Calculated properties

Q: What does DFT-HSE06 give for CoCr2Se4 (space group C2/m, No. 12) ((001) biaxial strain, ε = +1.5%)?
A: The calculated electronic band gap is 0.00 eV.

Task: estimate the DFT-PBEsol result for Mn2FeSn3 (space group Cmmm, No. 65).
Answer: calculated electronic band gap 0.00 eV

Task: estimate the rev-vdW-DF2 result for orthorhombic SiS2 (remark: doubtful: it relaxed to a cell whose proportions differ from the given one's by over 8%).
Answer: V/N 24.1 Å³ per atom
As measured, it has a volume of 24.96 Å³/atom (diffraction).

Task: estimate the SevenNet-l3i5 (machine-learned potential) result for Sr2Cu2ZrSe5 (space group C2/m, No. 12).
Answer: heat of formation -1.27 eV/atom

Q: What does r²SCAN+rVV10 give for As4S3 (space group R-3m, No. 166)?
A: The V/N is 21.5 Å³ per atom.
In the lab, As4S3 (Pnma) shows a volume of 26.08 Å³/atom (diffraction).

Q: What does DFT-PBEsol give for Cd4SeTe3 (space group P3m1, No. 156) (in the Cd4STe3 lattice)?
A: The B_0 is 49 GPa.

Q: What does r²SCAN+D3(BJ) give for demicheleite-(Br) (BiSBr) (space group Pnma, No. 62) ((010) biaxial strain, ε = +2.4%)?
A: The V/N is 28.5 Å³ per atom.
In the lab, unstrained BiSBr (Pnma) shows a volume of 26.00 Å³/atom (diffraction).

Task: estimate the DFT-r2SCAN result for BaYCuTe3 (space group Cmcm, No. 63).
Answer: median energy of optical transitions 4.383 eV

Task: estimate the DFT (LDA) result for YScGa2N4 (space group I-4m2, No. 119).
Answer: direction-averaged hole mass m_h (harmonic mean) 0.524 m_e

Task: estimate the rigid-ion Morse (force field) result for MgO (space group Pm-3m, No. 221) (external pressure of 16 GPa).
Answer: V/N 8.3 Å³ per atom
In experiments on MgO (Fm-3m) at ambient pressure, the volume is 9.34 Å³/atom (diffraction).

Q: What does DFT-PBEsol give for RuCo6Ag3 (space group P3m1, No. 156) (+3.6% axial strain in the [1-100] direction)?
A: The DOS within ~0.2 eV of E_F is 0.820 states/eV per atom, the spin polarisation near the Fermi level is -37.62 %, the maximum spin magnetic moment on a single atom is 1.767 Bohr magnetons, the strain-induced change in total energy is 11.58 meV per atom and the axial stress under uniaxial loading (tensile positive) is 7.873 GPa.

Q: What does rVV10+SOC give for U4B3C5 (space group Pmm2, No. 25) (+2.4% axial strain in the [100] direction)?
A: The DOS within ~0.4 eV of E_F is 1.394 states/eV per atom.

Task: estimate the r²SCAN+D3(BJ) result for 1T-TiS2.
Answer: mass density 3.261 g cm⁻³, mean nearest-neighbour distance 2.416 angstrom, lattice parameter a 3.404 angstrom, lattice constant c 5.683 angstrom and ⟨d⟩ from the Ti site to its 6 NNs 2.416 angstrom
In experiments on it, the density is 3.22 g/cm³ (hexagonal) and a = 3.407, c = 5.695 Å (CdI2 type, single crystal, X-ray diffraction).

Task: estimate the rMS-RPBEl result for Ir2PdSi2 (space group P4/mbm, No. 127) (in the Co2PdSi2 lattice).
Answer: DOS within ~0.2 eV of E_F 0.272 states/eV per atom

Q: What does DFT-HSE06 give for Ba2Ca2Zn2AsPBi2 (space group Cm, No. 8)?
A: The calculated direct band gap is 0.828 eV.

Q: What does DFT-HSE06 give for SrBi2O6 (space group P-31m, No. 162) (external pressure of 2.5 GPa)?
A: The electron effective mass m* is 0.40 m_e.

Task: estimate the DFT-HSE06 result for PuRh2Si2 (space group I4/mmm, No. 139) (under biaxial strain of +3% in the (100) plane, other dimensions fixed) (remark: not the ground state).
Answer: calculated electronic band gap 0.00 eV

Task: estimate the DFT-PBEsol result for Y4PdPtN4 (space group Cmmm, No. 65).
Answer: DOS within ~0.2 eV of E_F 0.102 states/eV per atom

Task: estimate the revTPSS result for B1 CdO ((001) biaxial strain, ε = +1%).
Answer: V/N 13.4 Å³ per atom
In experiments on unstrained CdO (Fm-3m), the volume is 12.94 Å³/atom (diffraction).

Task: estimate the DFT-r2SCAN result for Ta4InGa (space group C2/m, No. 12) ((001) biaxial strain, ε = -1%).
Answer: calculated electronic band gap 0.00 eV

Task: estimate the DFT-PBEsol result for Mn2Ir5Rh5 (space group Pmmm) (+4.5% shear strain between [010] and [100]).
Answer: total magnetic moment per atom 0.31 μB/atom

Task: estimate the DFT-r2SCAN result for Cd6LaSc (space group P4/mmm).
Answer: V/N 23.0 Å³ per atom

Task: estimate the vdW-DF2 result for Zr2RuGe2 (space group P4/mbm, No. 127).
Answer: DOS within ~0.2 eV of E_F 0.332 states/eV per atom

Q: What does DFT-PBEsol give for Na6H2ClF3 (space group Cm, No. 8)?
A: The V/N is 14.5 Å³ per atom.

Q: What does GW (G₀W₀@r²SCAN) give for C10H8N2S2 (space group P21/c, No. 14) (external pressure of 0.5 GPa)?
A: The calculated direct band gap is 5.044 eV.

Task: estimate the DFT-PBEsol result for ZnBr3 (space group C2, No. 5).
Answer: mass density 3.923 g cm⁻³, mean nearest-neighbour distance 2.427 angstrom, lattice parameter a 11.69 angstrom, lattice parameter b 5.829 angstrom, lattice constant c 8.959 angstrom and cell angle beta (conventional cell) 122.2 degrees

Q: What does SCAN+rVV10 give for CsRbK2Cl4 (space group P2/m, No. 10)?
A: The electron effective mass m* is 0.43 m_e.

Task: estimate the DFT-PBEsol result for wurtzite ZnO (space group P63mc, No. 186) ((10-10) biaxial strain, ε = +1.2%).
Answer: V/N 11.9 Å³ per atom
Experiment gives unstrained ZnO (P63mc) a volume of 11.80 Å³/atom (diffraction).

Task: estimate the DFT-HSE06 result for IrMgIn3 (space group Pm-3m, No. 221) (in the CoMgIn3 lattice).
Answer: DOS within ~0.2 eV of E_F 0.341 states/eV per atom

Q: What does DFT-r2SCAN give for Fe7Ni (space group P2/m, No. 10)?
A: The total magnetic moment per atom is 2.38 μB/atom.

Q: What does TASK give for C4H10NO5Re (space group Pca21, No. 29) (external pressure of 1.5 GPa)?
A: The calculated direct band gap is 4.368 eV.

Q: What does DFT-HSE06 give for Sr2NiO4 (space group I4/mmm, No. 139) (spins antiparallel between neighbouring (110) planes)?
A: The calculated electronic band gap is 0.00 eV.